First-principles data

We ran r2SCAN+U on CsCu3Co4Ge2O12 [Amm2] and found that its volume is 12.2 Å³ per atom.

When MgZrN$_2$ [R-3m] is calculated with DFT (r2SCAN), the volume is 11.5 Å³ per atom.

In experiments on Th2N2Te (I4/mmm), the volume is 21.81 Å³/atom (diffraction). We ran DFT (r2SCAN) on Th$_2$N$_2$Te [I4/mmm] and found that its volume is 22.2 Å³ per atom.

Experiment gives In2S3 (R-3c) a volume of 21.83 Å³/atom (diffraction). We ran r2SCAN+rVV10 on epsilon-In$_2$S$_3$ and found that its volume is 22.1 Å³ per atom.

When CrB-type ScSi [Cmcm] is calculated with DFT (r2SCAN), the volume is 18.1 Å³ per atom.

We ran DFT (r2SCAN) on Tb15P14 [I4/m] and found that its volume is 23.7 Å³ per atom.

Measurements on Bi2O3 (P-421c) find a volume of 16.91 Å³/atom (diffraction). We ran DFT (r2SCAN) on HP-Bi2O3 [P31c] and found that its volume is 16.1 Å³ per atom.

When CaAs2O6 [C2/c] is calculated with hybrid DFT (HSE06), the volume is 15.3 Å³ per atom.

When Ba$_2$As$_2$O$_7$ [P-1] is calculated with hybrid DFT (HSE06), the volume is 17.0 Å³ per atom.

When Mg$_{11}$(CN$_2$)$_9$(OH)$_2$Cl$_2$ [P-3m1] is calculated with r2SCAN+rVV10, the volume is 11.2 Å³ per atom.

When Na$_2$Ba$_4$Ca$_3$MgB$_6$N$_{12}$ [C2/m] is calculated with DFT (r2SCAN), the volume is 15.0 Å³ per atom.

Experimentally, NbRhSi (Pnma) has a volume of 14.48 Å³/atom (diffraction). We ran DFT (r2SCAN) on NbRhSi [Pnma] and found that its volume is 14.6 Å³ per atom.